First-principles data

formula & symmetry & system & theory & remark & result & experimental value \\
\hline
trigonal lithium iodide (LiI) & P3̄m1 & uniaxial strain ε = -0.5% along [11̄00] & r2SCAN+D3(BJ) & without LO-TO splitting & highest-frequency Γ mode without LO–TO splitting 298 cm⁻¹ & LiI (Fm-3m): highest zone-centre phonon 144 cm⁻¹ (film, far-infrared transmission) \\
tetragonal Cu₂MgGeTe₄ & I4̄2m & +3% isotropic strain within the (001) plane & r2SCAN & - & mean atomic volume 29.1 Å3/atom & - \\
tetragonal In₂Cu₂Ag₂TiZr & P4̄m2 & - & vdW-DF3-opt2 & - & N(E) within ~0.2 eV of EF 0.476 states/eV per atom & - \\
half-Heusler BiNiY & - & - & PET-OMAD-S (machine-learned potential) & - & polycrystalline longitudinal sound velocity 4.179 km/s; polycrystalline shear wave velocity 2.424 km/s; Debye temperature from elastic constants 286.9 K & - \\
tetragonal AlCuF₄ & I4̄ & - & PBEsol & - & formation energy from the elements -2.45 eV/atom & - \\
rhombohedral In₅P₂AsSb₂ & R3m & - & PBEsol & without LO-TO splitting & highest-frequency Γ mode without LO–TO splitting 305 cm⁻¹ & - \\
tetragonal Cd₂STe & I4̄2d & - & HSE06 & - & calculated Eg (direct) 1.582 eV & - \\
tetragonal NiTi₂B₂ & P4/mbm & - & HSE06 & - & calculated band gap 0.00 eV & - \\
triclinic Zn₂ScSbSO₅ & P1 & - & PBE0 & - & calculated band gap 3.70 eV & - \\
cubic tungsten dinitride (WN₂) & Fd3̄m & +1.2% isotropic strain within the (001) plane & r2SCAN & - & lowest Γ-point phonon frequency excluding acoustic modes (imaginary reported as negative) 81.43 cm⁻¹; mean κ_lat (T = 300 K) 4.446 W/m-K; in-plane (⊥ c) lattice thermal conductivity at 300 K 4.575 W/m-K; κL,c(300 K) 4.188 W/m-K; directionally averaged lattice thermal conductivity at 300 K without isotope scattering 4.451 W/m-K & - \\
tetragonal calcium silicon nitride (CaSiN₂) & I4̄2d & - & RPA@r2SCAN & - & formation energy from the elements -1.33 eV/atom & - \\
CdBeZn2S4 & P3m1 & +6.75% shear strain between [1-100] and [0001] & r2SCAN+D3(BJ) & - & average high-frequency dielectric constant 5.351; n∞ (orientational average) 2.313 & - \\
orthorhombic Au₂CuTa₄ & Cmmm & with the lattice vectors of Ta₄CuNi₂ & PET-OMat-S (machine-learned potential) & - & lowest Γ-point phonon frequency excluding acoustic modes (imaginary reported as negative) 74.69 cm⁻¹ & - \\
trigonal TaHf₂Se₄Te₂ & P3m1 & uniaxial strain ε = +1% along [11̄00] & rVV10 & without LO-TO splitting & highest-frequency Γ mode without LO–TO splitting 216 cm⁻¹ & - \\
tetragonal Pb₂ZnMgAs₄ & I4̄ & uniaxial strain ε = -1.2% along [100] & r2SCAN & - & mean atomic volume 27.8 Å3/atom & - \\
Heusler SnCo₂Nb & - & - & PBEsol+SOC & - & total magnetic moment per atom 0.44 μB/atom & saturation moment per atom 0.172 μB \\
LuAlSi2 & P-3m1 & - & SevenNet-l3i5 (machine-learned potential) & - & polycrystalline shear modulus in the Voigt-Reuss-Hill approximation 16.41 GPa; polycrystalline Young's modulus (Hill) 46.26 GPa; elastic tensor component C11 110.0 GPa; elastic tensor component C12 86.99 GPa; elastic tensor component C13 69.65 GPa; elastic tensor component C33 98.57 GPa & - \\
rhombohedral Zn₃Hg₂S₂Te₃ & R3m & - & r2SCAN & - & lowest Γ-point phonon frequency excluding acoustic modes (imaginary reported as negative) 17.29 cm⁻¹ & - \\
orthorhombic NbTaGe & Fmmm & uniaxial strain ε = +2% along [001] & PBEsol & - & lowest Γ-point phonon frequency excluding acoustic modes (imaginary reported as negative) 86.41 cm⁻¹ & - \\
CaGaN & P4/nmm & - & vdW-DF3-opt2 & - & formation energy from the elements -0.89 eV/atom & - \\
monoclinic InAgSe₂O₈ & C2/m & - & PBEsol & without LO-TO splitting & highest-frequency Γ mode without LO–TO splitting 907 cm⁻¹ & - \\
tetragonal AuAg₂Ti & I4/mmm & - & WC & - & total magnetic moment per atom 0.16 μB/atom & - \\
tetragonal MoWSrBaO₈ & I4̄ & - & mBJ & doubtful & orientationally averaged effective hole mass (harmonic average) 3.158 m0 & - \\
trigonal Zn₃MgSe₂Te₂ & P3m1 & -2.4% isotropic strain within the (0001) plane & r2SCAN+D3(BJ) & - & calculated band gap 1.23 eV & - \\